Simulation summary

formula	space group	system	method	remark	result	experiment
B1 YSe	-	-	DFT-PBEsol	doubtful	λep 0.780	-
InPd	Pm-3m	-	DFT-PBEsol	-	λep 0.552; conduction-electron mean free path at 300 K 7.828 nm	-
BaZn	Pm-3m	-	DFT (r2SCAN)	-	λep 0.571; conduction-electron mean free path at 300 K 5.289 nm	-
rock-salt InP	Fm-3m	-	DFT-PBEsol	-	λep 0.875; conduction-electron mean free path at 300 K 4.049 nm	-
fcc Al	-	under biaxial strain of +0.5% in the (110) plane	DFT (r2SCAN)	doubtful: the k-mesh, or the interpolation on it, may be too coarse	λep 0.380; conduction-electron mean free path at 300 K 26.50 nm	unstrained Al (Fm-3m): electron–phonon coupling constant 0.42 (inversion of superconducting tunnelling spectra)
cubic Na	Im-3m	under biaxial strain of +1% in the (110) plane	DFT (r2SCAN)	-	λep 0.167; conduction-electron mean free path at 300 K 46.48 nm	unstrained Na (Im-3m): electron–phonon coupling constant 0.16 (empirical, from tunnelling, Tc and specific heat)
rock-salt InTe	-	under 8 GPa	DFT-PBEsol	-	λep 0.431; conduction-electron mean free path at 300 K 11.53 nm	InTe (Fm-3m) at ambient pressure: electron–phonon coupling constant 0.78 (polycrystal, by McMillan's formula, McMillan equation from Tc and calorimetric Debye temperature)
rock-salt ZrC	Fm-3m	-	DFT-PBEsol	-	λep 0.172; conduction-electron mean free path at 300 K 22.20 nm	-